Compound	Space group	Case	Functional	Remark	Result	lab value
Bi3SbS6	-	2D sheet	DFT (LDA)	doubtful	ionization potential 6.2 eV	-
In2Ga3P2As3	Imm2	(010) surface, 4.1 Å film	DFT-PBEsol	-	electron affinity 3.8 eV	-
WC-type TaAs	-	C on the As site (CAs), doped with 12.5% carbon and biaxially strained by +1.5% in the (0001) plane	DFT-PBE	-	density of states within about 0.4 eV of the Fermi level 0.345 states/eV per atom	-
PbGeCSi	R3m	neutral Si vacancy, 28-atom cell, from the pure elements	SevenNet-0 (machine-learned potential)	-	formation energy -0.1 eV	-
C16 Zr2Fe	-	Mn on the Fe site (MnFe), x_Mn = 12.5%	DFT-PBEsol	-	density of states within about 0.4 eV of the Fermi level 1.113 states/eV per atom	-
PdNi	R-3m	(10-11) surface, 4.6 Å film	MACE-MPA-0 (machine-learned potential)	-	surface energy 1.5 J/m²	-
ZrTiSe3Te	Pm	sheet, 2 layers	DFT (LDA)	doubtful: differences from other cells or methods may come from unequal k-meshes, smearings or other settings	density of states within about 0.2 eV of the Fermi level 0.258 states/eV per atom	-
gamma-TiCu	P4/nmm	neutral Ti-on-Cu antisite defect (TiCu), supercell of 32 atoms	DFT-PBEsol	-	density of states within about 0.4 eV of the Fermi level 0.785 states/eV per atom	-
β-AuSe	-	-	vdW-DF-C09	-	density of states within about 0.4 eV of the Fermi level 0.197 states/eV per atom	-
Co6MoSi6	P6/mmm	-	DFT-PBE	without LO-TO splitting	highest zone-center phonon frequency 483 cm⁻¹	-
SnSi7C8	Cm	neutral vacancy on the C sublattice (VC) (site 5 of 8), 32-atom cell, μi = μi(pure element)	DFT-PBEsol	-	formation energy 4.1 eV	-
Al2NP (11-20) surface	P3m1	3.5-Å-thick slab	DFT-HSE06	-	electron affinity 2.8 eV	-
NiSi (010) surface	Pmmn	8.1-Å-thick slab	BLYP	-	surface energy 1.0 J/m²	-
Tl2Ti2AsPSe10	Cm	-	DFT-PBE	doubtful	hole mass (harmonic mean over directions) 1.254 m_e	-
cubic AlN (110) surface	F-43m	7.7-Å-thick slab	HSE06@PBE	-	electron affinity 2.7 eV	AlN (wurtzite, P63mc): electron affinity 1.9 eV (298 K)
CdCl2-type CdBr2	R-3m	sheet, 2 layers	PBE+D3	-	computed band gap 3.0 eV	bulk CdBr2 (R-3m): optical gap 4.96 eV (lowest exciton absorption band)
alpha-Ga2O3 (10-11) surface	R-3c	8.4-Å-thick slab	DFT-PBE	-	surface energy 1.2 J/m²	-
Ge2Sb2S5	P-3m1	2D sheet, 2-layer	rev-vdW-DF2	-	cleavage energy 0.3 J/m²	-
MgZnO2 (11-20) surface	R-3m	6.1-Å-thick slab	DFT-PBE	-	ionization potential 4.9 eV	-
BaPbSSe (11-20) surface	R3m	9.0-Å-thick slab	HSE06@PBE	-	ionization potential 4.6 eV	-
SnSiO4 (010) surface	Cmmm	12.9-Å-thick slab	DFT-PBEsol	-	electron affinity 5.8 eV	-
In2Ga2SSe3	P3m1	Ge on the Ga site (GeGa) (site 2 of 2), 1 of 8 replaced	DFT-HSE06	-	computed gap between filled and empty levels 0.000 eV	-
ScTaAl2	Pmn21	(100) surface, 3.8 Å film	DFT-PBEsol	-	density of states within about 0.2 eV of the Fermi level 1.136 states/eV per atom	-
Sn2GeSe6	P-31m	2D sheet, 2-layer	DFT-PBE	-	ionization potential 5.8 eV	-